Simulation summary

| Compound | Space group | System | expt. | Method | Result |
|---|---|---|---|---|---|
| ordered In₀.₅Al₁.₅O₃ | R3̄, #148 | R3̄ ordering, 50% unlike pairs | - | MACE-MPA-0 (machine-learned potential) | bulk modulus 206 GPa |
| LiNbO3-type zinc metastannate | R3c, #161 | - | - | MACE-MPA-0 (machine-learned potential) | energy relative to the R32 structure -18.06 meV/atom |
| 1T-zirconium ditelluride | P3̄m1, #164 | - | - | DFT-LDA | lowest optical phonon at the zone centre (negative if imaginary) 102.5 cm⁻¹ |
| ordered Ga₀.₅Al₀.₅P | R3m, #160 | biaxially strained by -2.25% in the (112̄0) plane, cell otherwise fixed | - | DFT (PBEsol) | energy relative to the unstrained cell 13.99 meV/atom; mean in-plane stress, positive in tension -5.130 GPa |
| Na4AgCl5 | Immm | -0.5% uniaxial strain along [010] | - | PET-OMat-S (machine-learned potential) | volume 22.8 Å³/atom |
| ZnGeO2 | P4/nmm | - | - | DFT-LDA | electron effective mass 0.49 m_e |
| NaLaHf2O6 | Amm2 | at 4 GPa | - | DFT (PBE) | calculated smallest direct gap 3.946 eV |
| KSrVO4 | P212121 | - | volume 15.72 Å³/atom (diffraction) | PBE+U | volume 16.2 Å³/atom |